1. Cd₇SeTe₆ (R3m, no. 160): PBEsol incompressibility 42 GPa
2. Sc₂TaNbGe₂ (P4̄m2, no. 115): PBEsol ΔHf -0.67 eV atom⁻¹
3. Al₄P₂AsSb (R3m, no. 160): GFN1-xTB (tight binding) atomic volume 22.2 A^3/atom
4. FeIn (Cmmm, no. 65): r2SCAN calculated band gap 0.00 eV
5. K2Rb2SeSO6 (P3m1): SevenNet-0 (machine-learned potential) incompressibility 22 GPa
6. Ba₂AgAuO₄ (C2/m, no. 12), +1.12% shear strain between [100] and [001]: PBEsol energy relative to the unstrained structure 0.237 meV atom⁻¹, τ 0.388 GPa
7. B₂NP (Pmn2₁, no. 31), -2.25% uniaxial strain along [010]: PBEsol calculated minimum direct band gap 0.610 eV
8. In₃Ga₃As₂Sb₄ (Pmm2, no. 25): LDA (remark: doubtful: it includes the strain energy of another functional's geometry) ΔHf -0.12 eV atom⁻¹
9. Zr₃SeS (Cmcm, no. 63): B3PW91 atomic volume 21.8 A^3/atom
10. TaNi₅Al₄ (P4/mmm, no. 123): MS0 electronic DOS in a window of about ±0.2 eV centered on the Fermi energy 0.531 states/eV per atom
11. Cs₅AgCl₄ (I4/mmm, no. 139): r2SCAN (remark: without LO-TO splitting) top zone-centre optical mode 135 cm⁻¹
12. TiAuGa (F4̄3m, no. 216): PBEsol+DMFT largest persistent d-electron local moment in the paramagnet 0.052 μB, max. instantaneous d moment 1.627 μB
13. CaMg2PAs (P3m1): r2SCAN directionally averaged hole effective mass (harmonic mean) 0.351 m0, polycrystalline shear modulus in the Voigt-Reuss-Hill approximation 43.34 GPa, aggregate Young's modulus Y (VRH) 104.3 GPa, elastic stiffness constant C11 120.3 GPa, elastic stiffness constant C12 38.21 GPa
14. ZnCd₂C₃N₆ (C2/m, no. 12): r²SCAN+D3(BJ)-ATM highest Γ-point phonon frequency of the simulation cell 2056 cm⁻¹
15. GdMnFeSi2 (I-4m2): SevenNet-l3i5 (machine-learned potential) atomic volume 15.6 A^3/atom
16. silica (Ibam, no. 72), -3.6% uniaxial strain along [100], other dimensions held: PBEsol calculated minimum direct band gap 5.792 eV; vs expt.: unstrained SiO2 (P42/mnm): optical gap 8.75 eV (single crystal, 290 K, optical absorption threshold)